According to DFT-LDA, O10 Sb1 Ta3 (Pmm2) has a formation energy of -2.72 eV per atom. According to PET-OMat-S (machine-learned potential), Sc2NAs (P3m1) has a formation energy of -1.09 eV per atom. According to DFT (PBEsol), ordered Hf0.5Ti0.5O2 (C2/m) has a calculated band gap of 2.75 eV. Experiment gives Hf0.5Ti0.5O2 (orthorhombic, Pbcn) an optical gap of 3.42 eV (film, as deposited, indirect allowed transition, XPS Hf:Ti 0.48:0.52, optical absorption). At the MACE-MPA-0 (machine-learned potential) level, Nb1 Si4 Ti1 (Amm2) (-1.5% isotropic strain within the (001) plane) shows a volume of 14.3 Å³ per atom. At the DFT-LDA level, Au1 Cu1 O4 (Amm2) shows a density of states within about 0.2 eV of the Fermi level of 0.571 states/eV per atom. At the rev-vdW-DF2 level, Cu1 Ge1 S5 Sb2 (P3m1) (+0.5% isotropic strain within the (0001) plane) shows a volume of 20.8 Å³ per atom. According to DFT (PBEsol), Fe5Co4Pt (P4/mmm) has a magnetic moment of 2.10 μB per atom. At the Stillinger-Weber (force field) level, Cd2 Hg1 S3 (P3m1) shows a volume of 24.9 Å³ per atom. At the WC level, rock-salt TaC shows a bulk modulus of 341 GPa. As measured, it has a bulk modulus of 344 GPa (room-temperature experiment of Brown et al. 1966). According to DFT (PBEsol), MgHgS2 (R3m) (-3.6% biaxial strain in the (0001) plane) has a strain normal to the (0001) plane of 3.513 %. According to WC, Au4 Ni1 (Im-3m) has a density of states within about 0.2 eV of the Fermi level of 0.693 states/eV per atom. According to PBE+D3(BJ), ordered W0.5Mo0.5O2 (P-6m2) has a lattice constant a of 2.823 Å, a lattice constant c of 10.00 Å, a density of 8.271 g/cm³, a mean distance to the nearest neighbour of 2.043 Å, a shortest distance from Mo to its first shell of neighbours of 2.038 Å and a longest distance from Mo to its first shell of neighbours of 2.038 Å. At the DFT (PBEsol) level, AgP2 (P21/c) (+2% biaxial strain in the (001) plane) shows a longest distance from Ag to its first shell of neighbours of 2.815 Å and a strain normal to the (001) plane of -2.271 %. At the MACE-MPA-0 (machine-learned potential) level, ScInAl2O6 (R3) shows a volume of 10.3 Å³ per atom. At the SCAN level, a two-dimensional structure of O1 S1 Sn2 (biaxial strain ε_∥ = +2%) shows a calculated band gap of 1.95 eV. At the DFT (PBEsol) level, ZnO (F-43m) (+3.6% shear strain between [001] and [110]) shows a mean distance to the nearest neighbour of 1.970 Å, a shortest distance from Zn to its first shell of neighbours of 1.970 Å and a longest distance from Zn to its first shell of neighbours of 1.972 Å. According to DFT (PBEsol), Se2 Th1 (Pnma) has a calculated smallest direct gap of 0.388 eV. At the HSE06 hybrid DFT level, a sheet of W2Se3Te (-2% biaxial strain in its plane) shows a calculated smallest direct gap of 1.963 eV. At the DFT (PBE) level, Al1 N4 Nb3 (Pm-3m) shows a density of 7.152 g/cm³, a mean distance to the nearest neighbour of 2.190 Å, a lattice constant a of 4.379 Å and a mean distance from the Al site to its 6 nearest neighbours of 2.190 Å. According to GFN1-xTB (tight binding), Ge1 Si2 (P-3m1) (+1.2% isotropic strain within the (0001) plane) has a lowest optical phonon at the zone centre (negative if imaginary) of 61.47 cm⁻¹. At the WC level, N2 Nb1 Ti1 (Imma) shows a density of states within about 0.4 eV of the Fermi level of 0.441 states/eV per atom. At the r2SCAN meta-GGA level, Ge1 S4 Sb2 (R3m) (remark: doubtful: the gap is so narrow that the bands may be inverted) shows an electron effective mass of 0.63 electron masses. At the DFT (PBE) level, AuHg (P63/mmc) shows a volume of 24.0 Å³ per atom. According to HSE06 hybrid DFT, Si11 Sn1 (Cm) (2 GPa) (remark: doubtful: the step to a band edge, which was taken from another method's bands, may not hold here) has a calculated band gap of 0.56 eV. At the WC level, Bi1 Eu2 P1 Sr1 (P4/mmm) (cell parameters taken from Ba2SrPBi) (remark: doubtful) shows a density of states within about 0.2 eV of the Fermi level of 0.608 states/eV per atom and a spin polarisation near the Fermi level of 88.54 %. According to r2SCAN meta-GGA, ScAuSi (P-6m2) (-1% biaxial strain in the (0001) plane) has a volume of 17.5 Å³ per atom. In the lab, unstrained ScAuSi (P-6m2) shows a volume of 17.42 Å³/atom (diffraction). According to DFT (PBEsol), Al1 As2 Ga2 P1 (Cm) (+2% isotropic strain within the (001) plane) has a hole mass (harmonic mean over directions) of 0.152 m_e, an energy relative to the unstrained cell of 7.131 meV/atom and a mean in-plane stress, positive in tension of 2.631 GPa. According to DFT (PBE), Au1 Ir1 Mn3 Mo3 (Pm) has a formation energy of 0.09 eV per atom. According to PET-OMat-S+D3(BJ) (machine-learned potential), Ag1 Bi1 Se1 Te1 (R3m) (remark: without LO-TO splitting) has a highest zone-center phonon of 132 cm⁻¹. At the DFT (PBE) level, Ba2AlTaO6 (P4/mmm) (+1.8% shear strain between [100] and [001]) (remark: doubtful) shows a hole mass (harmonic mean over directions) of 1.514 m_e. According to DFT-LDA, 4H-ZnS (P63mc) (+1.6% biaxial strain in the (10-10) plane) has a calculated smallest direct gap of 2.197 eV. Experimentally, unstrained ZnS (4H, P63mc) has a band gap of 3.85 eV. At the PBE+D3(BJ) level, S2 W1 (P63/mmc) (+1.6% (0001) biaxial strain, out-of-plane dimension fixed) shows an energy relative to the unstrained cell of 8.041 meV/atom and a mean in-plane stress, positive in tension of 4.619 GPa.